DFT results

formula	symmetry	case	method	volume [Å³/atom]	measured
PdHf₂O₅	P1̄, triclinic	-	DFT (r2SCAN)	11.8	-
Li₃NbO₃	C2/m, monoclinic	-	DFT (r2SCAN)	9.6	-
Mn2GeTaSe6	Pm	-	r2SCAN+rVV10	22.8	-
ordered Hg₀.₈Cd₀.₂Te	P3m1, trigonal	-	r2SCAN+rVV10	34.8	-
AgFeF5	C2/c	-	r2SCAN+U	14.0	-
TiMnRuGa	F4̄3m, cubic	-	r2SCAN+rVV10	13.8	-
ordered GaSb₀.₅As₁.₅	P3̄m1, trigonal	-	r2SCAN+rVV10	20.4	-
NbPt3Si	C2/m	-	DFT (r2SCAN)	15.4	-
Ru₃O₄	C2/m, monoclinic	-	DFT (r2SCAN)	12.0	-
RbCuO	Cmcm	no spin	r2SCAN+U	23.5	RbCuO (I4/m): volume = 22.12 Å³/atom (diffraction)
Ba2Zn11Mn2As2Te6Se6	P-4m2	-	r2SCAN+rVV10	25.4	-
MnMoO₄	P4̄2₁m, tetragonal	-	r2SCAN+U	10.8	MnMoO4 (C2/m): volume = 14.23 Å³/atom (diffraction)
CuGaGe2P4	P-42c	no spin	r2SCAN+rVV10	19.2	-
Y₂FeS₄	Fd3̄m, cubic	-	r2SCAN+rVV10	23.4	-
Sr₂TeO₅	P2₁2₁2₁, orthorhombic	-	DFT (r2SCAN)	14.0	-
Li₆Nb₄Mn₅H₃₀	I4̄, tetragonal	-	DFT (r2SCAN)	6.6	-
LaCr₂B₃	P3̄m1, trigonal	-	DFT (r2SCAN)	14.2	-
La3MoAs5	P63/mcm	-	r2SCAN+rVV10	22.9	-
Pb₂ZrO₅	P2₁/c, monoclinic	-	r2SCAN+rVV10	14.2	-
CsPbBi	Pnma, orthorhombic	-	DFT (r2SCAN)	48.6	-
TiTa₂O₇	I4̄m2, tetragonal	-	r2SCAN+rVV10	13.0	-
Ag3GaI4	P1	-	r2SCAN+rVV10	32.4	-
MgTi3O4N2	P1	-	DFT (r2SCAN)	10.3	-
TiNb₄Te₂S₆	P6₃/mmc, hexagonal	-	DFT (PBEsol)	18.6	-